Computed values

Crystal	Symmetry	System	measured	Theory	Result
hexagonal BN	-	-1.5% uniaxial strain parallel to [1-100]	BN (hexagonal (layered), P63/mmc): smallest direct gap = 6.42 eV (film, 300 K, photocurrent excitation spectroscopy)	GW (G0W0 from PBE)	computed smallest direct gap 5.166 eV
ZrHf2TiS8	C222	+1% uniaxial strain parallel to [001]	-	DFT (PBE)	longest distance from Hf to its first shell of neighbours 2.529 Å; mean transverse strain -0.426 %